When FeIr$_{7}$ (space group Fm-3m) (at p = 5 GPa) is calculated with AM05 (remark: not the ground state), the V/N is 13.5 Å³/atom.
When MgCdPt$_{2}$In$_{2}$ (space group P-4m2) (+2% equibiaxial strain in (001)) is calculated with PBEsol, the V/N is 21.4 Å³/atom.
Measurements on AgAlO2 (P63/mmc) find a volume of 11.09 Å³/atom (diffraction). We ran LDA on delafossite AgAlO$_{2}$ (space group R-3m) and found that its V/N is 10.7 Å³/atom.
We ran PET-OMat-S (machine-learned potential) on Y$_{2}$MnZnC (space group P4/mmm) and found that its V/N is 18.4 Å³/atom.
We ran BEEF-vdW on VBiTe (space group Pmn21) (remark: not the ground state) and found that its V/N is 26.5 Å³/atom.
We ran PET-OMat-S (machine-learned potential) on ZnCuSb$_{2}$ (space group Amm2) and found that its V/N is 22.8 Å³/atom.
When VB2 (P6/mmm) is measured, the volume is 7.93 Å³/atom (295 K, diffraction). We ran AM05 on AlB2-type VB2 (space group P6/mmm) and found that its V/N is 7.6 Å³/atom.
When ordered InP$_{0.8}$Sb$_{0.2}$ (space group Cm) (+1% [100] uniaxial strain) is calculated with PET-OMAD-S+D3(BJ) (machine-learned potential), the V/N is 26.3 Å³/atom.
When Ba$_{3}$Ti$_{2}$Te$_{6}$ (space group I4/mmm) is calculated with r2SCAN (remark: doubtful: the cell isn't fully relaxed), the V/N is 36.7 Å³/atom.
We ran PET-MAD-S 1.6 (machine-learned potential) on NaBiTe$_{2}$ (space group R-3m) and found that its V/N is 33.1 Å³/atom.
When KAlC2O6 (space group R-3) is calculated with r2SCAN, the V/N is 11.4 Å³/atom.
We ran HSE06 on BaPb$_{2}$MgO (space group P4/mmm) and found that its V/N is 27.2 Å³/atom.
When Li3TaSe2Te2 (space group Cmm2) is calculated with PBEsol, the V/N is 32.1 Å³/atom.
When HfZrCdAg (space group P4mm) is calculated with PET-MAD-S 1.6 (machine-learned potential) (remark: doubtful: it relaxed to a cell whose proportions differ from the given one's by over 8%), the V/N is 20.6 Å³/atom.
We ran MACE-MPA-0 (machine-learned potential) on Mn2CoSn (space group F-43m) (+1% biaxial strain in the (111) plane) and found that its V/N is 14.0 Å³/atom.
We ran MACE-MPA-0 (machine-learned potential) on IrPtRh$_{2}$ (space group P2/m) and found that its V/N is 14.5 Å³/atom.
We ran AM05 on CaZrIr$_{2}$ (space group P4/mmm) and found that its V/N is 18.4 Å³/atom.
We ran PBEsol on Ca6PtAg (space group Amm2) and found that its V/N is 31.0 Å³/atom.
We ran GAM on CaZn$_{2}$In (space group P4/mmm) and found that its V/N is 22.8 Å³/atom.
We ran PBEsol on MAX-phase Zr$_{2}$GaC and found that its V/N is 16.6 Å³/atom.
We ran LC-ωPBE on MgBeZn2S4 (space group P3m1) and found that its V/N is 18.6 Å³/atom.
We ran PBEsol on CaNbSbO$_{6}$ (space group Cm) and found that its V/N is 13.8 Å³/atom.
We ran LDA on Ti$_{6}$HfSiC$_{4}$ (space group P-6m2) and found that its V/N is 12.2 Å³/atom.
When ordered Ga$_{0.2}$Al$_{0.8}$Sb (space group I-4m2) is calculated with optB86b-vdW, the V/N is 29.7 Å³/atom.